First-principles data

With PET-OMat-S (machine-learned potential), we obtain for GaVC2 in R3m a lowest Γ-point phonon frequency excluding acoustic modes (imaginary reported as negative) of 137.1 cm-1.
Calculations on the (11-20) surface of In2Ga2AlAs5 in R3m (6.3 Å film) with PBE yield an electron affinity (EA) of 4.60 eV.
Calculations on cubic BaZrO3 in Pm-3m with PBE yield an orientationally averaged electronic relative permittivity εr,∞ of 4.867, a directionally averaged long-wavelength refractive index of 2.206 and a birefringence (ne − no) of 0.000. In experiments on BaZrO3 (Pm-3m), the electronic permittivity is 4.
With PBE, we obtain for a (010)-oriented surface of IrPtO4 in Cmmm, No. 65 (t_film = 6.5 Å) a density of states within about 0.2 eV of the Fermi energy of 0.676 states/eV per atom.
Calculations on a substitutional Cd impurity at the Al site (site 2 of 2) in Ga2AlAs3 in P3m1, No. 156 (1-in-6 replacement) with PBEsol yield a unit cell dimension a of 4.038 Å, a c of 19.73 Å, an average distance from the dopant site to its 4 nearest neighbors of 2.573 Å and a volume change per atom of 0.897 %.
Calculations on IrNiSi2 in Pmc21, No. 26 with MACE-MPA-0 (machine-learned potential) yield a bulk elastic modulus of 178 GPa.
Calculations on LuIn3 in Pm-3m, No. 221 with PBEsol yield an average volume per atom of 22.9 Å3/atom. Measurements on LuIn3 (Pm-3m) find a volume of 23.59 Å³/atom (diffraction).
Calculations on a neutral Hf-on-Zr antisite defect in HfZrC2 in R-3m, No. 166 (28-atom host supercell, chemical potentials taken from the elemental phases) with PET-OMat-S (machine-learned potential) yield a formation enthalpy of -0.17 eV.
With GFN1-xTB (tight binding), we obtain for Al6P2As3Sb in Cm, No. 8 a maximum zone-centre vibrational frequency of the computational cell of 413.1 cm-1.
Calculations on a freestanding sheet of SiH in P-3m1, No. 164 (4-layer stack) with HSE06@PBE yield an ionization potential of 5.52 eV.
Calculations on the (100) surface of monoclinic InGaO3 in C2/m (6.5 Å film) with PBE yield an ionization potential of 6.74 eV.
Calculations on Sc2AlGaO6 in R3, No. 146 with SevenNet-0 (machine-learned potential) yield a speed of sound (shear waves, polycrystal) of 4.352 km s⁻¹ and a θD from elastic constants of 659.2 K.
With PBE, we obtain for NaLiPt4 in F-43m, No. 216 a unit cell dimension a of 7.502 Å.
Calculations on triniobium octachloride in P-3m1, No. 164 with PBE+D3(BJ) yield a unit cell dimension a of 6.715 Å, a c of 12.16 Å, a crystallographic density Dx of 3.932 g/cc, a nearest-neighbor distance averaged over all atoms of 2.472 Å and a mean interlayer distance of 6.080 Å. Experiment gives it a = 6.744, c = 12.268 Å (hexagonal) and a density of 3.87 g/cm³ (hexagonal, X-ray density).
Calculations on a (10-10)-oriented surface of InSn in P63/mmc, No. 194 (t_film = 8.0 Å) with revPBE yield a WF of 4.00 eV.
Calculations on wurtzite cadmium telluride in P63mc, No. 186 with r2SCAN+D4 yield an E_form of -0.54 eV atom⁻¹. In experiments on CdTe (zincblende, F-43m), the formation enthalpy is -22.1 kcal/mol.
Calculations on a thin film exposing the (001) face of Ti2Ag (~12 Å thick, outermost Ti replaced by Zr) with LDA yield a WF of 4.41 eV.
Calculations on a (110)-oriented surface of Ge2N2O in Cmc21, No. 36 (t_film = 9.8 Å) with LDA yield a computed direct gap Eg,dir of 2.191 eV.
Calculations on a (001)-oriented surface of Ni3Al4 in C2/m, No. 12 (t_film = 4.6 Å) with PBE (remark: doubtful) yield a density of states within about 0.2 eV of the Fermi energy of 0.635 states/eV per atom.
Calculations on a neutral Zn-on-Al antisite in ZnGaAlO4 in Imma (28-atom cell) with PBEsol (remark: doubtful: the moment doesn't fit the electron count, so bands are partly filled on this k-mesh) yield a total magnetization of the cell of 0.707 μ_B and a largest on-site spin moment of 0.090 μ_B.
Calculations on a neutral F vacancy defect (site 3 of 4) in Na4CuPdF8 in P-1, No. 2 (28-site supercell) with HSE06 yield a computed HOMO-LUMO gap of 2.509 eV, a total magnetization of the cell of 3 μ_B and a largest on-site spin moment of 0.815 μ_B.
With PBEsol, we obtain for a substitutional Te impurity at the I site (2-fold site) in TlAg2I3 in Cmcm, No. 63 (1-in-12 replacement) a computed widest band gap in the vicinity of the Fermi level of 1.338 eV and a computed HOMO-LUMO gap of 0.231 eV.
Calculations on the (11-20) surface of Al2PAs in R3m (9.9 Å film) with revTPSS yield an electron affinity (EA) of 4.66 eV.
With HSE06@PBE, we obtain for the (11-20) surface of GaAlAs2 in P3m1 (8.1 Å film) an ionization potential of 5.71 eV.